Simulation summary

crystal	space group	system	functional	remark	computed electronic band gap [eV]	experiment
rock-salt HfN	Fm-3m	+3% biaxial strain in the (001) plane, other dimensions held	PBE	-	0.00	unstrained HfN (Fm-3m): band gap = 0 eV (a metal, no gap)
orthorhombic NaCuH2Se2	Pccm	constrained to the NaCuH2S2 lattice	HSE06	-	2.63	-
trigonal Al3As2Sb	P3m1	+0.5% (0001) biaxial strain	WC	-	0.30	-
trigonal InScNP	P3m1	+2.25% (0001) biaxial strain	GW (G0W0 from PBE)	-	2.09	-
hexagonal Ag2B3	P63/mmc	constrained to the Ru2B3 lattice	PBE	-	0.00	-
cubic Rb3CsCl3I	Pm-3m	-1% uniaxial deformation along [110]	HSE06@PBE	-	5.38	-
tetragonal HfZr3O8	P-4m2	-	PBEsol	-	4.10	-
cubic Bi2Ru2O7	Fd-3m	+0.5% (001) biaxial strain	LDA	-	0.00	-
tetragonal ZrOS	I-4m2	-	PBEsol	-	0.24	-
rhombohedral KLuS2	R-3m	at 0.5 gigapascals	r2SCAN	-	2.69	KLuS2 (R-3m): optical gap = 4.03 eV (at room temperature, by photoluminescence excitation, on Eu-doped single-crystalline platelets)
hexagonal Ni4MgSi	P-6m2	-	PBE	-	0.00	-
alumotantite (AlTaO4)	-	biaxially strained by -3% in the (100) plane, cell otherwise fixed	HSE06@PBE	doubtful: the k-points may have missed a band edge, or a crossing of bands	5.43	-
SnSiO4	F-43m	at 2 GPa	PBEsol	-	3.16	-
La2ScLuO6	Pm	+1% uniaxial strain along [001]	PBE	-	3.73	-
trigonal Al2InN3	P-3m1	biaxially strained by +2% in the (0001) plane, cell otherwise fixed	mBJ	-	2.94	-
tetragonal Ba2HfRuO6	P4/mmm	-0.8% (001) biaxial strain	HSE03	not the ground state	0.00	-
rhombohedral SnSi3O8	R3m	constrained to the GeSi3O8 lattice	HSE06	-	5.64	-
trigonal Zn6SeS2Te3	P31m	+1.6% (0001) biaxial strain	HSE06@PBE	-	1.19	-
trigonal FeCo2Si6	P-3m1	-2% uniaxial deformation along [0001]	PBEsol	-	0.00	-
orthorhombic Ga6P5As	Pmm2	-0.8% (100) biaxial strain	HSE06@PBE	-	2.11	-
cubic Zr3Al	Pm-3n	-	AM05	-	0.00	Zr3Al (Pm-3m): band gap = 0 eV (a metal, no gap)
orthorhombic Mg3Sn2O5	Immm	-	HSE06	doubtful: the step to a band edge, which was taken from another method's bands, may not hold here	0.00	-
orthorhombic K2Au2Zr2PN3	Fmm2	constrained to the Rb2Au2Zr2PN3 lattice	HSE06@PBE	-	1.05	-
zinc-blende GaP	-	-	PBE+D3(BJ)	-	1.63	band gap = 2.26 eV (approximate)